Simulation summary

HfZrO4 (space group P-4m2)
functional: LAK
cell volume per atom: 11.5 Å³ per atom

Ga2AlN3 (space group P3m1)
functional: DFT-PBE
cell volume per atom: 11.4 Å³ per atom

InSbSe3 (space group C2/m)
functional: PBE+D3(BJ)
cell volume per atom: 25.6 Å³ per atom

TaWSe4 (space group Pmmn), -1% uniaxial deformation along [001]
functional: PBE+D3(BJ)
cell volume per atom: 20.4 Å³ per atom

rock-salt BaS (space group Fm-3m), at 2 GPa
functional: DFT-r2SCAN
cell volume per atom: 31.8 Å³ per atom
lab value: BaS (Fm-3m) at ambient pressure: volume 32.58 Å³/atom (diffraction)

Te (space group C2/m)
functional: DFT-PBE
cell volume per atom: 33.2 Å³ per atom
lab value: Te (P3121): volume 33.99 Å³/atom (diffraction)

ScInN2 (space group P3m1)
functional: DFT-r2SCAN
cell volume per atom: 14.9 Å³ per atom

rutile MgF2
functional: PBE+D3
cell volume per atom: 11.2 Å³ per atom
lab value: volume 10.73 Å³/atom (diffraction)

TiSi3O8 (space group P-4m2), under an applied pressure of 6 GPa
functional: rigid-ion Morse (force field)
cell volume per atom: 17.6 Å³ per atom

NiCdO4 (space group Amm2), at 5 GPa
functional: vdW-DF-C09
cell volume per atom: 10.1 Å³ per atom

Sn6SSe3Te2 (space group C2/m)
functional: DFT-r2SCAN
cell volume per atom: 28.5 Å³ per atom

CoAl2 (space group P-3m1)
functional: DFT-PBEsol
cell volume per atom: 13.3 Å³ per atom

Zr2Ti2Hf3Si5 (space group C2), under an applied pressure of 3 GPa
functional: DFT-PBEsol
cell volume per atom: 16.8 Å³ per atom

ordered CdI1.5Cl0.5 (space group R-3m), biaxially strained by +0.8% in the (0001) plane
functional: PBE+D3(BJ)
cell volume per atom: 33.9 Å³ per atom

fcc Ru
functional: DFT-PBEsol
cell volume per atom: 13.4 Å³ per atom
lab value: Ru (P63/mmc): volume 13.55 Å³/atom (diffraction)

KAg3Se2 (space group C2/m), biaxially strained by +2.4% in the (010) plane
functional: DFT-PBEsol
cell volume per atom: 23.8 Å³ per atom
lab value: unstrained KAg3Se2 (C2/m): volume 23.98 Å³/atom (diffraction)

Ti4B3C (space group Pm)
functional: PET-OMAD-S (machine-learned potential)
cell volume per atom: 10.0 Å³ per atom

YSc7N8 (space group P4/mmm)
functional: DFT-PBEsol
cell volume per atom: 11.6 Å³ per atom

Lu2InGaO6 (space group P-3m1)
functional: vdW-DF-C09
cell volume per atom: 13.6 Å³ per atom

W3C (space group Pnma)
functional: PET-OMat-S (machine-learned potential)
cell volume per atom: 13.2 Å³ per atom

ordered GaSe0.625S0.375 (space group Cm), biaxially strained by -1.2% in the (100) plane
functional: PBE+D3(BJ)
cell volume per atom: 23.1 Å³ per atom

RhNi2Cu2 (space group I4/mmm)
functional: DFT-PBEsol
cell volume per atom: 11.5 Å³ per atom

Si2GeO6 (space group C222), biaxially strained by +1% in the (010) plane
functional: DFT-PBEsol
cell volume per atom: 14.7 Å³ per atom

Li2TaNbO6 (space group R-3), biaxially strained by +2.4% in the (0001) plane
functional: DFT-PBEsol
cell volume per atom: 10.9 Å³ per atom

ordered In0.75Ga0.25Te (space group P3m1)
functional: PBE+D3(BJ)
cell volume per atom: 33.7 Å³ per atom

hexagonal diamond Si (space group P63/mmc)
functional: PW91
cell volume per atom: 20.4 Å³ per atom
lab value: Si (Fd-3m): volume 20.02 Å³/atom (298 K, diffraction)

InGaCdO4 (space group R3m)
functional: PET-OMAD-S+D3(BJ) (machine-learned potential)
cell volume per atom: 12.6 Å³ per atom

zinc-blende Si0.5Ge0.5 (space group F-43m)
functional: GFN1-xTB (tight binding)
cell volume per atom: 23.1 Å³ per atom

V4CN3 (space group Cmmm)
functional: DFT-PBE
cell volume per atom: 8.8 Å³ per atom

rock-salt SnSe (space group Fm-3m)
functional: PET-OMAD-S (machine-learned potential)
cell volume per atom: 26.3 Å³ per atom
lab value: volume 27.27 Å³/atom (diffraction)

WMoC2O2 (space group Cm), +1% uniaxial deformation along [010]
functional: PBE+D3(BJ)
cell volume per atom: 10.9 Å³ per atom

Bi4P2Te5Se (space group P3m1), biaxially strained by -2% in the (10-10) plane
functional: DFT-PBEsol
cell volume per atom: 28.3 Å³ per atom